DFT results

Compound, Space group, Case, lab value, Theory, Remark, Result
Cd1 Mg1 O4 Zn2, #6, "(001) biaxial strain, ε = -1.6%", -, DFT (LDA), -, direction-averaged hole mass m_h (harmonic mean) 0.418 m_e
O2 Pb1 Se1 Zr1, #123, at the lattice parameters of BaZrO2Se, -, DFT-PBEsol, -, bulk elastic modulus 93 GPa
ordered Hf0.75Zr0.25O2, #121, -, -, RPBE, -, theoretical minimum direct band gap 4.560 eV
magnesia, #225, "(111) biaxial strain, ε = +4.5%", "unstrained MgO (rocksalt, Fm-3m): highest zone-centre phonon 396.5 cm⁻¹ (single crystal, 295 K, infrared reflectance)", DFT-PBE, without LO-TO splitting, highest phonon wavenumber at q = 0 (without LO–TO splitting) 299 1/cm
Mo3SSe4Te, Cm, -, -, PBE+D3(BJ), -, average volume per atom 20.1 A^3/atom
C2 Nb1 Si1, #156, -, -, DFT-PBE, -, average volume per atom 12.4 A^3/atom
Au1 In1 O1, #67, -, -, DFT-PBEsol, -, density of states within about 0.2 eV of the Fermi energy 0.095 states/eV per atom
Se2 Sn1 Zn1, #99, -, -, DFT (LDA), doubtful: it includes the strain energy of another functional's geometry, formation energy from the elements -0.19 eV/atom